First-principles data

formula & symmetry & measured & functional & remark & result \\
\hline
jalpaite (Ag$_3$CuS$_2$) & - & a = 8.673, c = 11.756 Å (jalpaite) & vdW-DF-cx & - & lattice constant a 8.135 Å; lattice constant c 12.536 Å \\
chalcopyrite AgGaSe2 & I-42d & volume 24.42 Å³/atom (diffraction) & optB86b-vdW & - & volume 25.1 Å³ per atom \\
danburite (CaSi$_2$B$_2$O$_8$) & - & static permittivity 6.74 (by parallel-plate capacitance, on a single crystal) & PBE0 & - & static dielectric constant 7.0 \\
rutile (TiO$_2$) & - & refractive index 2.616 (rutile, at 589 nm, lower of two principal indices), size of the birefringence 0.287 (rutile, at 589 nm) & r2SCAN+D3 & of the electrons alone, at long wavelengths & refractive index 2.64; birefringence 0.221 \\
corundum-type Ti$_2$O$_3$ & R$\bar{3}$c, No. 167 & - & B3LYP & - & computed least direct gap 2.06 eV \\
MgCr$_2$O$_4$ & Fd$\bar{3}$m, No. 227 & formation enthalpy -1771.1 kJ/mol (spinel, 298 K) & PET-OMATPES (a learned potential that was trained on r2SCAN), at its own relaxed structure and not DFT's & - & formation energy -2.67 eV per atom \\
Ca$_2$CuO$_3$ & Immm, No. 71 & Debye temperature 521 K (single crystal, calorimetric, heat capacity) & r²SCAN & - & Debye temperature 570 K \\
PtTe & R$\bar{3}$m, No. 166 & - & B3LYP & - & Debye temperature 147 K \\
Nb$_2$AlC MAX phase & P6$_3$/mmc, No. 194 & - & SCAN & - & elastic constant C33 307 GPa; elastic constant C44 146 GPa; elastic constant C66 112 GPa \\
orthorhombic LaRhO$_3$ & - & band gap 1.6 eV (perovskite, approximate value) & rVV10 & - & computed band gap 0.56 eV \\
SmAlO$_3$ & Pnma, No. 62 & - & r2SCANh & - & elastic constant C33 418 GPa; elastic constant C44 155 GPa; elastic constant C66 155 GPa \\
NaSi3BO8 & P-1 & bulk modulus 69 GPa (reedmergnerite, single crystal, high-pressure X-ray diffraction) & LDA, Reuss's bound, as under hydrostatic pressure & - & bulk modulus 71 GPa \\
LiBa4Ta3O12 & P63mc & - & r2SCAN+rVV10, corrected for spin-orbit coupling & - & formation energy -3.31 eV per atom \\
Co2MnGe & Fm-3m & formation enthalpy -127 kJ/mol, or -0.328 eV per atom (give or take 0.031, at 298 K, by direct synthesis calorimetry) & rev-vdW-DF2 & - & formation energy -0.23 eV per atom \\
CaPtO3 & Cmcm & - & LAK & - & elastic constant C33 323 GPa; elastic constant C44 71.9 GPa; elastic constant C66 87.6 GPa \\
Ba4Cu3Ge20 & Pm-3n & a = 10.676 Å (diffraction) & SCAN & - & lattice constant a 10.641 Å \\